Benchmark for Ta2O3(TeO3)2 (P21/c)

Volume. Calculations give 15.12 Å³/atom with HSE06 hybrid DFT, 14.53 Å³/atom with r²SCAN+rVV10 and 14.94 Å³/atom with r2SCAN meta-GGA. In the lab it is 14.55 Å³/atom (diffraction).